DFT results

Within mBJ, MnTiO3 (R3c) (-3% biaxial strain in the (0001) plane) is found to have a largest spin moment on one atom of 4.379 μB. Measurements on unstrained MnTiO3 (R3c) find an ordered moment of 3.9 μB (for Mn, 2 K, neutron diffraction).